compound	space group	case	functional	remark	result	experimental value
Sc4SnO8	C2/m	-	hybrid DFT (HSE06)	-	theoretical E_g^dir 5.802 eV	-
Cd3HgSn4Se4	P3m1	-	hybrid DFT (HSE06)	doubtful: this method may have relaxed the cell to another structure than the given one	E_f -0.2 eV/atom	-
ordered Si0.25Ge0.75C	Pm	-	DFT (PBEsol)	-	volume per atom 15 A^3/atom	-
CdZn3Se3Te	Cm	under uniaxial strain of +3% in the [001] direction, other dimensions fixed	Stillinger-Weber (force field)	without LO-TO splitting	highest phonon wavenumber at q = 0 (without LO–TO splitting) 311 cm⁻¹	-
In2SnSe5	P1	-	DFT (LDA)	-	hole effective mass (harmonic mean over directions) 0.293 m₀	-
Mg4SnGeO8	F-43m	-	MACE-MPA-0 (machine-learned potential)	-	E_f -2.4 eV/atom	-
SnTe (stannous telluride)	R-3m	-	r²SCAN+rVV10	-	ρ_calc 6.083 g/cm3; mean nearest-neighbour distance 2.935 Å; unit-cell parameter a 4.298 Å; c-axis lattice parameter 25.22 Å; ⟨d⟩ from the Sn site to its 6 NNs 3.103 Å	SnTe (Fm-3m): density = 6.45 g/cm³ (298 K)
Na2ThAs2	P-3m1	+2.4% biaxial strain in the (11-20) plane	LC-ωPBE	without LO-TO splitting	highest phonon wavenumber at q = 0 (without LO–TO splitting) 199 cm⁻¹	-
SrMg2P2	P-3m1	+0.8% uniaxial strain along [0001]	DFT (PBEsol)	without LO-TO splitting	highest phonon wavenumber at q = 0 (without LO–TO splitting) 313 cm⁻¹	-
CaFe2Si2N	I4/mmm	-	hybrid DFT (HSE06)	-	magnetic moment per atom 0.7 μB per atom	-
CaLiScIn	F-43m	-	SOGGA	-	frequency of the lowest Γ-point optical mode (negative values denote imaginary frequencies) 132.3 cm⁻¹	-
In2PbBr6	R3	-	DFT (LDA)	-	electron effective mass 0.37 m₀	-
Sr2AuAs	Fm-3m	-	DFT (PBEsol)	-	E_f -0.9 eV/atom	-
Mo5Ru3	Cmmm	fixed Ta5Ru3 cell	DFT (PBEsol)	-	N(E) within ~0.2 eV of E_F 1.038 states/eV per atom	-
YRuO3	Pnma	+1.6% biaxial strain in the (010) plane	DFT (PBEsol)	-	unit-cell parameter a 5.911 Å; length of lattice vector b 7.382 Å; c-axis lattice parameter 5.200 Å; ρ_calc 6.965 g/cm3; mean nearest-neighbour distance 2.079 Å; minimum first-shell coordination distance d_min of Ru 2.003 Å	YRuO3 (Pnma): a = 5.825, b = 7.554, c = 5.209 Å (300 K, synchrotron X-ray powder refinement, on the paper's own axes)
Na2ThAu2Se4	C2/m	-	r²SCAN+SOC	doubtful: the gap is so narrow that the bands may be inverted	electron effective mass 0.16 m₀	-
SrTiF6 (strontium fluorotitanate)	R-3	-	DFT (PBEsol)	without LO-TO splitting	highest phonon wavenumber at q = 0 (without LO–TO splitting) 631 cm⁻¹	-
LaRh2SiAs	I4mm	-	PET-OMAD-S (machine-learned potential)	without LO-TO splitting	highest phonon wavenumber at q = 0 (without LO–TO splitting) 338 cm⁻¹	-
LiNbSeO6	R3	-	DFT (PBEsol)	-	C44 137.8 GPa; Poisson's ratio (Hill) 0.168; longitudinal wave speed c_L in a polycrystal 7.497 km/s; transverse acoustic velocity v_T in polycrystalline form 4.735 km/s; Debye temperature derived from elastic moduli 710.0 K	-
TiVAl2	P4/mmm	-	DFT (r2SCAN)	-	bulk resistivity × MFP, basal plane 10.97 10⁻¹⁶ Ω m²; product of resistivity and electron mean free path along the c direction 11.36 10⁻¹⁶ Ω m²	-
Cs2RbTlCl4	I4/mmm	+2% uniaxial strain along [001]	DFT (PBEsol)	without LO-TO splitting	highest phonon wavenumber at q = 0 (without LO–TO splitting) 136 cm⁻¹	-
AgNaSn2Cl6	R3	-	r²SCAN+D3(BJ)	doubtful: it includes the strain energy of another functional's geometry	E_f -1.2 eV/atom	-
Ta2Co3Cu	R-3m	+6.75% shear strain between [0001] and [1-100]	r²SCAN+rVV10	-	N(E) within ~0.2 eV of E_F 0.912 states/eV per atom; total energy per atom referenced to zero strain 20.25 meV per atom; shear stress τ 7.824 GPa	-
TaGeSi	Fdd2	-	PET-OMAD-S (machine-learned potential)	-	volume per atom 15 A^3/atom	-
CaMgLaGa	F-43m	-	OFR2	-	N(E) within ~0.2 eV of E_F 0.525 states/eV per atom; avg. Fermi velocity v_F 3.805 10⁵ m/s	-
Mn2InSbO6	R3	on the lattice of Mg2InSbO6	TASK	-	magnetic moment per atom 1.0 μB per atom	-
1T-ZrTe2	P-3m1	-	HSEsol	-	theoretical band gap 0.0 eV	-
WNi3Ga2	P4/mmm	-	MS0	-	volume per atom 12 A^3/atom	-
MgPb2I6	C2/m	under uniaxial strain of -3% in the [010] direction	PET-MAD-S 1.6+D3(BJ) (machine-learned potential)	without LO-TO splitting	highest phonon wavenumber at q = 0 (without LO–TO splitting) 215 cm⁻¹	-
SrCaCuGa	Amm2	-	DFT (PBEsol)	-	intrinsic resistivity at 300 K 30 micro-ohm cm	-
Sc2Hf2O7	C2/m	fixed In2Hf2O7 cell	hybrid DFT (HSE06)	-	theoretical band gap 6.0 eV	-
Y2Pd2O5	P42/m	-	DFT (PBEsol)	-	electron effective mass 1.38 m₀	-